Calculated properties

cubic trimagnesium diantimonide (Mg3Sb2) (space group Pn-3m) | r2SCAN+rVV10 | theoretical smallest direct gap: 0.800 eV
orthorhombic ordered Zr0.5Ti0.5O2 (space group Pmma), biaxial ε_∥ = -1.5%, (001) plane | DFT (r2SCAN) | theoretical smallest direct gap: 2.739 eV [experimental value: unstrained Zr0.5Ti0.5O2 (alloy, Pbcn): band gap = 3.65 eV (diffuse reflectance at room temperature)]
delafossite copper indium oxide (space group R-3m), biaxial ε_∥ = +1%, (10-10) plane | PBE+D3(BJ) | theoretical smallest direct gap: 0.642 eV
hexagonal SSeW (space group P-6m2), biaxial ε_∥ = -3%, (0001) plane | PBE0 | theoretical smallest direct gap: 2.760 eV [experimental value: SSeW (alloy, P63/mmc): optical gap = 1.77 eV (1 layer, micro-photoluminescence peak)]
rhombohedral GeI3Tl (space group R3m) | DFT (LDA) | theoretical smallest direct gap: 0.313 eV
CuAu-ordered Ga2PAs (space group P-4m2), +2% biaxial strain in the (100) plane | HSE06@PBE | theoretical smallest direct gap: 1.170 eV [experimental value: GaP0.5As0.5 (alloy, F-43m): smallest direct gap = 2.04 eV (polycrystal, 1e+17 carriers per cm³, 300 K, electroreflectance)]
CdZnHf2O6 (space group R3) | HSE06@PBE | theoretical smallest direct gap: 5.238 eV
trigonal ordered In0.5Al0.5N (space group P3m1), uniaxial [0001] strain of -1.5% | GW (G0W0 from PBE) | theoretical smallest direct gap: 1.525 eV [experimental value: In0.5Al0.5N (alloy, wurtzite, P63mc): optical gap = 2.56 eV (film, sputtered on sapphire, degenerate n-type 10^20-10^21 cm-3, Burstein-Moss shifted)]
BiTeCl (space group P63mc), +1.5% biaxial strain in the (0001) plane | r2SCAN+D3(BJ) | theoretical smallest direct gap: 1.345 eV [experimental value: BiTeCl (P63mc): band gap = 0.77 eV (an absorption edge that doping may raise slightly, at 5 K, by infrared transmission, on thin flakes)]
monoclinic AsNb2O10Ta (space group Pm), under 12 GPa | HSE06@PBE | theoretical smallest direct gap: 2.664 eV
monoclinic GeHf2O8Zr (space group P2) | DFT-PBE | theoretical smallest direct gap: 3.687 eV
orthorhombic GeO4Zr (space group Pmmn) | GW (G0W0 from PBEsol) | theoretical smallest direct gap: 2.654 eV
orthorhombic lead metastannate (PbSnO3) (space group Cmcm) | r2SCAN+rVV10 | theoretical smallest direct gap: 2.603 eV [experimental value: PbSnO3 (Fd-3m): band gap = 2.8 eV (powder, UV-vis diffuse reflectance)]
trigonal B2Cl8Mg (space group P-3m1), at the lattice parameters of MgB2Br8 | DFT (r2SCAN) | theoretical smallest direct gap: 3.452 eV
WO2Cl2 (space group Pmc21), -3% uniaxial strain along [100] | PBE0@PBE | theoretical smallest direct gap: 4.002 eV [experimental value: unstrained WO2Cl2 (Cc): band gap = 2.8 eV (UV-vis diffuse reflectance)]
AlBN2, sheet | HSE06@PBE | theoretical smallest direct gap: 4.639 eV